Simulation summary

Formula & Space group & System & expt. & Theory & Remark & Result \\
\hline
orthorhombic Cs$_{3}$BaEu$_{4}$Mo$_{8}$O$_{32}$ & No. 22 & - & - & r2SCAN meta-GGA & the magnetic order is undecided & magnetic moment per atom 0.5 μB/atom \\
Y2O2Te & I4/mmm & - & - & HSE06 hybrid DFT & - & cell volume per atom 19 Å3/atom \\
hexagonal Ti$_{2}$Ni$_{3}$Si (titanium nickel silicide) & No. 194 & - & - & r2SCAN meta-GGA & - & B$_{0}$ 197 GPa \\
KNd2AgS4 & Cmcm & - & - & r2SCAN+rVV10, without spin-orbit coupling, over all directions & - & electron effective mass m* 0.75 m_0 \\
tetragonal TiPd$_{5}$Ge (titanium palladium germanide) & No. 123 & - & - & r2SCAN meta-GGA & - & magnetic moment per atom 0.0 μB/atom \\
NiOs2Al3 & Cmmm & - & - & r2SCAN meta-GGA & - & shear modulus μ 131 GPa; Young's modulus E 329 GPa \\
orthorhombic LaPtSi$_{2}$ (lanthanum platinum silicide) & No. 63 & - & - & r2SCAN meta-GGA & - & formation energy from the elements -1.1 eV atom⁻¹ \\
orthorhombic LaPd$_{12}$B$_{6}$ (lanthanum palladium boride) & No. 36 & - & - & r2SCAN meta-GGA & - & shear modulus μ 52 GPa; Young's modulus E 140 GPa \\
double perovskite strontium copper tellurate (101) surface & - & - & - & r2SCAN+U & perhaps lowered by a distortion & surface energy per unit area 1.1 J/m² \\
orthorhombic BiSb$_{3}$O$_{4}$Br$_{4}$ (111) surface & No. 38 & - & - & r2SCAN+rVV10 & - & surface energy per unit area 0.4 J/m² \\
Ba2ZnTeO6 & Fm-3m & - & - & r2SCAN meta-GGA & - & mass per unit volume 6.92 g/cm^3; E$_{hull}$ (compound itself excluded from the hull) -42 meV per atom; cohesive energy per atom 4.69 eV atom⁻¹ \\
tetragonal Nb$_{5}$W$_{3}$ intermetallic & No. 123 & - & - & r2SCAN meta-GGA & - & formation energy from the elements 0.0 eV atom⁻¹ \\
tetragonal FePb$_{2}$ intermetallic & No. 140 & - & - & r2SCAN meta-GGA & - & magnetic moment per atom 0.9 μB/atom \\
monoclinic Li$_{2}$CuF$_{4}$ (lithium copper fluoride) & No. 7 & - & - & r2SCAN meta-GGA & - & cell volume per atom 10 Å3/atom \\
trigonal Ba$_{5}$Co$_{5}$O$_{14}$ (barium cobalt oxide) & No. 164 & - & - & r2SCAN+rVV10 & - & shear modulus μ 60 GPa; Young's modulus E 153 GPa \\
tetragonal ScB$_{4}$ (scandium boride) & No. 127 & (221) surface plane & - & DFT-LDA & - & work function Φ 4.5 eV \\
orthorhombic Th$_{2}$Cu$_{2}$Sn intermetallic & No. 65 & - & - & r2SCAN meta-GGA & - & cell volume per atom 23 Å3/atom \\
cubic LuIn intermetallic & No. 221 & - & - & r2SCAN+rVV10 & - & B$_{0}$ 67 GPa \\
triclinic Hf$_{7}$TiO$_{16}$ (hafnium titanium oxide) & No. 1 & - & - & r2SCAN meta-GGA & - & cell volume per atom 11 Å3/atom \\
Mg(NO3)2 & Pa-3 & - & - & HSE06 hybrid DFT & - & theoretical band gap 6.0 eV \\
orthorhombic Sr$_{2}$RhZn intermetallic & No. 62 & - & - & r2SCAN meta-GGA & - & formation energy from the elements -0.3 eV atom⁻¹ \\
tetragonal RbIr$_{2}$Sb$_{2}$ (rubidium iridium antimonide) & No. 139 & - & - & r2SCAN meta-GGA & - & mass per unit volume 8.92 g/cm^3; E$_{hull}$ (compound itself excluded from the hull) -7 meV per atom; cohesive energy per atom 4.39 eV atom⁻¹; total density of states (TDOS) at E$_{F}$ 0.30 per eV per atom \\
TlSbP2S6 & P21 & - & band gap 2.34 eV (powder, diffuse reflectance) & HSE06 hybrid DFT & - & theoretical minimum direct band gap 2.68 eV; theoretical band gap with SOC 2.55 eV \\
rhombohedral lanthanum oxyfluoride & - & - & - & r2SCAN meta-GGA & - & shear modulus μ 54 GPa; Young's modulus E 140 GPa \\
defect chalcopyrite HgIn2Te4 & I-4 & - & - & HSE06 hybrid DFT & - & magnetic moment per atom 0.0 μB/atom \\
tetragonal Ag$_{3}$Hg$_{2}$In$_{3}$Te$_{8}$ (silver mercury indium telluride) & No. 81 & - & - & HSE06 hybrid DFT & - & theoretical minimum direct band gap 0.65 eV; theoretical band gap with SOC 0.40 eV \\
ε-FeSi & P213 & (100) surface & - & the study of adsorption in HSE06+D4 (starting from r2SCAN's structures) & on one of two sides that nearly tie & ΔE$_{ads}$ of H (HSE06-D4) -0.50 eV \\
Ni2GeSi & P21/m & - & - & r2SCAN+rVV10 & - & formation energy from the elements -0.4 eV atom⁻¹ \\
cubic Pd$_{3}$Ga$_{7}$ intermetallic & No. 229 & - & - & r2SCAN meta-GGA & - & cell volume per atom 17 Å3/atom \\
half-Heusler ScPtSb & F-43m & face: (1 0 0) & - & a search for surface states (r2SCAN) & may differ on a face or cut of like energy & theoretical total extent of surface states into the band gap 0.75 eV \\
tetragonal Fe$_{5}$Ir$_{4}$ intermetallic & No. 139 & - & - & r2SCAN meta-GGA & - & max. atomic moment 3.11 μB; magnetisation μ$_{0M}$ 0.00 T; magnitude of the spin polarization at the Fermi level 0.00 %; energy advantage of parallel spin alignment over the best alternative arrangement -34 meV per magnetic atom \\
CuAs2O6 & C2/m & (11-2) surface & - & r2SCAN+U & - & surface energy per unit area 0.7 J/m² \\